Computed values

Q: What does DFT (PBEsol) give for tetragonal lead(II) titanate ((001) biaxial strain, ε = +0.5%)?
A: The out-of-plane strain ε⊥ for the (001) orientation is -1.322 %.

Task: estimate the DFT (PBE) result for MgPd3 (Cmmm) (-2.4% uniaxial strain along [001]).
Answer: uniaxial normal stress (compression negative) -2.154 GPa

Task: estimate the BLYP result for LiIn2Sn (Fm-3m, No. 225) (remark: without LO-TO splitting).
Answer: highest Γ-point phonon frequency 74 cm-1

Q: What does r2SCAN meta-GGA give for La2SbBi (R-3m)?
A: The mean density of states in a window of roughly ±0.2 eV centred on EF is 0.096 states/eV per atom.

Task: estimate the rev-vdW-DF2 result for SnPt2S6 (P-31m) (-2% biaxial strain in the (0001) plane).
Answer: E_strained − E_unstrained 9.657 meV atom⁻¹ and average in-plane stress (tensile positive) -3.747 GPa

Task: estimate the DFT (PBEsol) result for NbCo (Pm-3m, No. 221) (uniaxially strained by +1% along [111], zero transverse strain).
Answer: computed energy gap 0.00 eV

Q: What does PBE+D3(BJ) give for Rb2FBr (P4/mbm) (at 8 GPa)?
A: The cell volume per atom is 23.3 Å^3/atom.

Task: estimate the DFT (PBE) result for an atomically thin sheet of thallium monoiodide (strained +2% along both in-plane axes).
Answer: computed energy gap 2.83 eV

Task: estimate the MACE-MPA-0 (machine-learned potential) result for Mg2SiO4 (P-3m1) (+1% uniaxial strain along [0001]) (remark: without LO-TO splitting).
Answer: highest Γ-point phonon frequency 902 cm-1
Measurements on unstrained Mg2SiO4 (spinel, Fd-3m) find a highest zone-centre phonon of 837 cm⁻¹ (powder, micro-Raman).

Q: What does r2SCAN meta-GGA give for ScNbP2 (Pmc21, No. 26)?
A: The cell volume per atom is 16.1 Å^3/atom.

Q: What does DFT (PBE) give for MnFeO3 (R3c, No. 161)?
A: The cell volume per atom is 10.1 Å^3/atom.

Task: estimate the RPBE result for PbSi2Ge3 (Cm).
Answer: mean density of states in a window of roughly ±0.4 eV centred on EF 0.084 states/eV per atom

Task: estimate the PET-OMat-S+D3(BJ) (machine-learned potential) result for WMoSe2Te2 (Imm2, No. 44) (ε_[001] = +3%, uniaxial).
Answer: E_strained − E_unstrained 7.862 meV atom⁻¹ and uniaxial normal stress (compression negative) 3.758 GPa

Task: estimate the PET-OMAD-S (machine-learned potential) result for ZrTaMn (Imma, No. 74) ((010) biaxial strain, ε = -3%).
Answer: cell volume per atom 16.1 Å^3/atom

Task: estimate the PBEsol+D3 result for SnGe3O8 (Cmmm, No. 65).
Answer: hole effective mass mh* harmonically averaged over directions 1.390 m_e

Task: estimate the DFT (PBE) result for MnFe6Co (P4/mmm).
Answer: transverse wave speed cT in a polycrystalline solid 3.405 km s⁻¹ and θD^el 502.9 K

Q: What does DFT-LDA give for L12 MnPt3 (Pm-3m, No. 221)?
A: The mean density of states in a window of roughly ±0.2 eV centred on EF is 0.908 states/eV per atom, the mean Fermi velocity ⟨vF⟩ is 3.724 10⁵ m/s, the spin polarisation in the vicinity of the Fermi level is 31.04 % and the largest local spin magnetic moment μ_spin is 3.679 μ_B.
In the lab, it shows an ordered moment of 3.6 μB (Cu3Au type, for Mn, 77 K, atomically ordered).

Task: estimate the DFT (PBEsol) result for CoNiSi2 (Pmn21, No. 31) ((001) biaxial strain, ε = +2%).
Answer: a-axis length 3.185 Å, unit-cell parameter b 5.283 Å, unit-cell parameter c 5.630 Å, calculated density 6.092 g/cc, mean distance to the closest neighbouring atom 2.270 Å and d_min(Co–first shell) 2.283 Å

Q: What does RPBE give for InAlBi2 (Pmmm)?
A: The E_form is 0.16 eV atom⁻¹.

Task: estimate the r2SCAN meta-GGA result for B27 titanium monosilicide ((001) biaxial strain, ε = +2.4%) (remark: doubtful).
Answer: mean density of states in a window of roughly ±0.2 eV centred on EF 0.283 states/eV per atom

Task: estimate the WC result for VTaC2 (P-6, No. 174) (remark: doubtful: it includes the strain energy of another functional's geometry).
Answer: E_form -0.06 eV atom⁻¹

Task: estimate the PBE+D3(BJ) result for NbMo3S6Se2 (P3m1, No. 156).
Answer: cell volume per atom 18.1 Å^3/atom

Q: What does r2SCAN meta-GGA give for MoNb2N3 (P-3m1, No. 164)?
A: The cell volume per atom is 10.5 Å^3/atom.

Q: What does DFT (PBEsol) give for CoNiGe2Si2 (R-3m, No. 166) (+3.38% [1-100]/[0001] shear strain)?
A: The computed energy gap is 0.00 eV.

Task: estimate the mBJ result for GeSi5N8 (R-3m, No. 166) ((0001) biaxial strain, ε = +0.75%).
Answer: computed energy gap 3.73 eV

Q: What does DFT (PBE) give for HfZr3O8 (P-4m2, No. 115)?
A: The cell volume per atom is 11.4 Å^3/atom.

Task: estimate the HSE06@PBE result for K6NbSbSe8 (R3).
Answer: computed smallest direct gap 2.399 eV

Q: What does PET-OMat-S (machine-learned potential) give for β-beryllium monoxide ((001) biaxial strain, ε = +2%)?
A: The cell volume per atom is 7.6 Å^3/atom.
Experimentally, unstrained BeO (P42/mnm) has a volume of 6.97 Å³/atom (diffraction).

Task: estimate the DFT (PBE) result for Zn2SSe (P-4m2, No. 115) ((110) biaxial strain, ε = -0.75%).
Answer: a-axis length 3.956 Å, unit-cell parameter c 5.546 Å, calculated density 4.626 g/cc, mean distance to the closest neighbouring atom 2.395 Å, d_min(Se–first shell) 2.459 Å and longest Se–neighbour distance in the first coordination sphere 2.459 Å

Q: What does DFT (PBEsol) give for Nb2TiVO8 (Pmmm, No. 47) ((001)-plane biaxial strain: +3%, cell clamped out of plane)?
A: The mean density of states in a window of roughly ±0.4 eV centred on EF is 0.533 states/eV per atom, the spin polarisation in the vicinity of the Fermi level is 50.10 %, the largest local spin magnetic moment μ_spin is 1.518 μ_B, the E_strained − E_unstrained is 31.70 meV atom⁻¹ and the average in-plane stress (tensile positive) is 14.69 GPa.

Task: estimate the PBE+D3(BJ) result for Ca2PI (R-3m, No. 166) (ε_[11-20] = +2.4%, uniaxial).
Answer: hole effective mass mh* harmonically averaged over directions 0.657 m_e, E_strained − E_unstrained 3.340 meV atom⁻¹ and uniaxial normal stress (compression negative) 1.554 GPa

Q: What does MACE-MPA-0 (machine-learned potential) give for CaMg3H8 (Immm, No. 71) (P = 3 GPa)?
A: The cell volume per atom is 10.6 Å^3/atom.